formula, symmetry, experiment, method, remark, atomic volume [Å3/atom]
Cs2Sb2Al2O7, P-3m1, -, HSE06, -, 19.9
Cs2ZnCl3F2, "Amm2, No. 38", -, PBEsol, -, 26.1
AlGa4N3As2, "P1, No. 1", -, HSE06, -, 14.9
NbPtAu, Cmcm, -, PBEsol, -, 16.1
SnGe6Si, "I-4, No. 82", -, PBEsol, -, 23.7
Ru3Co2RhAl6, "Cmmm, No. 65", -, PBEsol, doubtful: it relaxed to a cell whose proportions differ from the given one's by over 8%, 12.6
YbSn3, Pm-3m, volume = 28.72 Å³/atom (diffraction), SevenNet-l3i5 (machine-learned potential), -, 26.5
Sn4CdHg3Se8, "R3m, No. 160", -, BEEF-vdW, -, 34.9
SrAgSBr, P4/nmm, -, PET-OMAD-S (machine-learned potential), -, 24.2
La4CSe3, P2/c, -, r2SCAN, -, 26.9
MgZn2Te3, "C2221, No. 20", -, SevenNet-0 (machine-learned potential), -, 31.1
CaPb2SnTe3S, "Pm, No. 6", -, HSE06, -, 32.1
Ir2PtCo3, "P4/mmm, No. 123", -, PET-OMat-S (machine-learned potential), -, 12.8
CuIn2AsSe2, "I-4m2, No. 119", -, r2SCAN+D4, -, 25.6
CoAl3, "P63/mmc, No. 194", -, MEAM (force field), -, 14.5
Ge2PtS2Te2, C2/m, -, r2SCAN+D3(BJ), -, 23.6
Cu2ZnSnS4, "Pmc21, No. 26", "Cu2ZnSnS4 (I-4): volume = 20.02 Å³/atom (293 K, diffraction)", r2SCAN, -, 19.9
CsRbSr2Cl6, "Cmmm, No. 65", -, TPSS, -, 36.2
TaMoSe4, "Pmma, No. 51", -, r2SCAN+D3(BJ), -, 21.3
CuPdCo8Ni, "Cm, No. 8", -, EAM (force field), -, 11.6
antiferroelectric NaCN, Pmmn, -, r2SCAN, -, 15.6
Ti2MoCo, "P4/mmm, No. 123", -, PBEsol, -, 14.0
BaSr, "P-3m1, No. 164", -, r2SCAN, -, 61.3
Y4Co4Ga, "C2/m, No. 12", -, r2SCAN, -, 18.9
wurtzite GaAs, P63mc, GaAs (F-43m): volume = 22.59 Å³/atom (diffraction), PET-MAD-S 1.6 (machine-learned potential), -, 22.8
Sc4Ag2HgAl, C2/m, -, HSE06, -, 20.5
BaMnNiP2, "I-4m2, No. 119", -, LDA, -, 17.1
RhPd8, I4/mmm, -, SevenNet-l3i5 (machine-learned potential), -, 15.3
Co2Al3, "I4/mmm, No. 139", -, PBEsol, -, 12.1
MnO, "P-62m, No. 189", MnO (Fm-3m): volume = 10.97 Å³/atom (diffraction), PET-OMat-S (machine-learned potential), -, 12.6
Sr5TaSb3O15, "P3m1, No. 156", -, MACE-MPA-0 (machine-learned potential), -, 13.9
YI3, "R-3, No. 148", "volume = 42.23 Å³/atom (293 K, diffraction)", r2SCAN+D3(BJ), -, 42.8